We ran DFT-PBEsol on wurtzite InN (space group P63mc) (+2.4% biaxial strain in the (0001) plane) and found that its stiffness matrix element C44 is 52.28 GPa, its E_strain is 12.75 meV/atom, its half-trace of the in-plane stress tensor (compression negative) is 5.582 GPa, its Poisson's ratio from the Hill-averaged bulk and shear moduli is 0.300, its longitudinal sound velocity vl (polycrystalline) is 5.303 km/s and its aggregate shear-wave velocity VS is 2.834 km/s. In experiments on InN (P63mc), the C44 is 55 GPa (film, grazing-incidence inelastic x-ray scattering).
When NbCuRhAl (space group P4mm, No. 99) is calculated with PET-OMat-S (machine-learned potential), the atomic volume is 14.5 Å^3/atom.
When Ti3Pt (space group Pm-3n, No. 223) is calculated with PET-OMAD-S (machine-learned potential), the Hill shear modulus is 74.33 GPa, the Young's modulus (Voigt–Reuss–Hill average) is 191.6 GPa, the stiffness matrix element C11 is 247.3 GPa, the stiffness matrix element C12 is 103.1 GPa, the stiffness matrix element C44 is 75.86 GPa and the Poisson's ratio from the Hill-averaged bulk and shear moduli is 0.289.
When Hf2CN (space group R-3m) is calculated with MACE-MPA-0 (machine-learned potential), the ΔHf is -1.48 eV per atom.
When TiAgAl2 (space group I-4m2) is calculated with SevenNet-0 (machine-learned potential) (remark: without LO-TO splitting), the top zone-centre optical mode is 284 cm^-1.
When AlBAs2 (space group P-4m2, No. 115) is calculated with GW (G0W0 from PBE), the calculated band-gap energy is 1.24 eV.
We ran DFT-PBE on α-Ti and found that its DOS near EF (about ±0.2 eV) is 1.100 states/eV per atom, its ⟨vF⟩ is 2.550 10⁵ m/s, its free-carrier plasma energy averaged over all directions is 3.812 eV, its ħω_p,ab is 3.780 eV, its bare c-axis plasma frequency ωp,c is 3.877 eV and its ρ0λ averaged over transport directions is 11.70 10⁻¹⁶ Ω m². Experimentally, it has a plasma energy of 2.52 eV (Drude fit by eye to infrared optical constants).
When IrPd3 (space group Pm-3m, No. 221) is calculated with PW91, the DOS near EF (about ±0.4 eV) is 1.415 states/eV per atom.
We ran DFT-PBE on MgAuSn (space group P6_3mc, No. 186) and found that its ΔHf is -0.35 eV per atom.
We ran DFT-r2SCAN on face-centered cubic Ag (ε_biax = +1.5% in the (001) plane, all other strains zero) and found that its electron-phonon resistivity at 300 K is 2.0 uOhm cm. Experimentally, unstrained Ag (Fm-3m) has a resistivity of 1.59 μΩ cm (bulk).
When Pt2Al3 (space group P-3m1, No. 164) (P = 5 GPa) is calculated with DFT-PBEsol, the ρλ along the c-axis is 27.17 10⁻¹⁶ Ω m².
We ran DFT-PBEsol on B1 PbSe (ε_biax = -2.4% in the (001) plane, all other strains zero) and found that its average nearest-neighbour interatomic distance is 2.976 Å, its shortest Pb–X distance (X in the first shell) is 2.976 Å and its maximum first-shell Pb–neighbour separation r_max is 3.049 Å.
When AlZrC2 (space group R-3m) is calculated with PW91, the calculated band-gap energy is 0.00 eV.
We ran PET-OMat-S (machine-learned potential) on HfNbN (space group P4/nmm, No. 129) and found that its ΔHf is -1.16 eV per atom.
When MgSe (space group Cmc2_1, No. 36) is calculated with DFT (LDA), the electron effective mass m* is 0.18 m_0.
When spinel MgRh2O4 (space group Fd-3m, No. 227) is calculated with DFT-PBEsol (remark: without LO-TO splitting), the top zone-centre optical mode is 608 cm^-1.